Simulation summary

When Mo2SSe3 (Pmm2, #25) is calculated with rVV10, the V/N is 21 Å³ per atom. We ran MACE-MPA-0+D3(BJ) (machine-learned potential) on BiCl5 (P63/mmc, #194) and found that its V/N is 31 Å³ per atom. We ran SevenNet-l3i5 (machine-learned potential) on FeCo2PdNi4 (P-4m2) and found that its V/N is 12 Å³ per atom. We ran GGA-PBEsol on Rb2MnI6 (Fm-3m, #225) and found that its V/N is 37 Å³ per atom. We ran r2SCAN+D3(BJ) on SiCl4 (I-43m) (at 2 GPa) and found that its V/N is 27 Å³ per atom. When Ca4Al2Ge2AsP (Pm, #6) is calculated with GGA-PBEsol, the V/N is 24 Å³ per atom. When TiMoReSe6 (Cm, #8) is calculated with r2SCAN+rVV10, the V/N is 21 Å³ per atom. We ran MACE-MPA-0 (machine-learned potential) on L21 AuAgZn2 and found that its V/N is 16 Å³ per atom. As measured, AuAgZn2 (Fm-3m) has a volume of 15.60 Å³/atom (diffraction). We ran HSE06 on TiNiCu4Al2 (Pmmm, #47) (+1% biaxial strain parallel to (010)) and found that its V/N is 13 Å³ per atom. When CaRhF6 (R-3, #148) is calculated with r²SCAN, the V/N is 14 Å³ per atom. When Cs2InBiI6 (Fm-3m, #225) (+1.5% biaxial strain parallel to (111)) is calculated with PET-OMAD-S (machine-learned potential), the V/N is 47 Å³ per atom. When LaZrAgN (Cmcm) is calculated with GGA-PBEsol, the V/N is 19 Å³ per atom. We ran rSCAN on NbCo2Al (P4/mmm, #123) and found that its V/N is 13 Å³ per atom. We ran PET-OMat-S (machine-learned potential) on PtPd3Fe4 (I4/mmm, #139) and found that its V/N is 13 Å³ per atom. When cubic perovskite lanthanum ferrite is calculated with LAK, the V/N is 12 Å³ per atom. Measurements on LaFeO3 (Pnma) find a volume of 12.14 Å³/atom (275 K, diffraction). We ran LDA on scotlandite (lead sulfite) and found that its V/N is 14 Å³ per atom. When it is measured, the volume is 14.77 Å³/atom (diffraction). When silicon tetrafluoride (SiF4) (C2/c, #15) is calculated with HSE06+D3 (remark: doubtful: two programs disagree under rVV10), the V/N is 15 Å³ per atom. Experiment gives SiF4 (I-43m) a volume of 15.83 Å³/atom (diffraction). When ilmenite-type ZnSnO3 (R-3) (+1% uniaxial strain along [0001]) is calculated with rigid-ion Morse (force field), the V/N is 11 Å³ per atom. When Mo3Te4 (R-3) (+1.6% biaxial strain in the (11-20) plane) is calculated with r²SCAN, the V/N is 27 Å³ per atom. Measurements on unstrained Mo3Te4 (R-3) find a volume of 24.94 Å³/atom (293 K, diffraction). We ran HSE06 on Pt5Cu (P-62m, #189) and found that its V/N is 15 Å³ per atom. We ran optB88-vdW on copper (Cu) (Fm-3m, #225) and found that its V/N is 12 Å³ per atom. As measured, it has a volume of 11.49 Å³/atom (180 K, diffraction). When C10H10Cl2HgN6O2 (P-1, #2) (at p = 1 GPa) is calculated with r2SCAN+D3(BJ), the V/N is 10 Å³ per atom. In experiments on C10H10Cl2HgN6O2 (P-1) at ambient pressure, the volume is 11.54 Å³/atom (298 K, diffraction). We ran r²SCAN on BaCr2O5 (Pmmn, #59) and found that its V/N is 14 Å³ per atom. We ran r2SCAN+rVV10 on rhombohedral aluminum carbide and found that its V/N is 11 Å³ per atom. In the lab, it shows a volume of 11.42 Å³/atom (diffraction). When Sc2W2BC2 (P1) (-1.6% biaxial strain in the (001) plane) is calculated with GGA-PBEsol, the V/N is 13 Å³ per atom. We ran r²SCAN on zinc pyrophosphate (Zn2P2O7) (P21/c, #14) and found that its V/N is 11 Å³ per atom. In the lab, Zn2P2O7 (C2/c) shows a volume of 11.02 Å³/atom (350 K, diffraction). We ran r²SCAN on KCu3S2 (R-3m) and found that its V/N is 18 Å³ per atom. In experiments on KCu3S2 (C2/m), the volume is 18.23 Å³/atom (diffraction). We ran SG4 on Li2Al2SeTe3 (C2, #5) and found that its V/N is 28 Å³ per atom. When CuGa3 (P42/mnm) is calculated with HSE06, the V/N is 18 Å³ per atom. When MnCoPd2Ni2 (P2/m, #10) is calculated with r²SCAN, the V/N is 13 Å³ per atom. When K2In2S3Te (C2, #5) is calculated with GGA-PBEsol, the V/N is 31 Å³ per atom. When Mg3HgZn3O7 (R3m) is calculated with SevenNet-0 (machine-learned potential), the V/N is 13 Å³ per atom.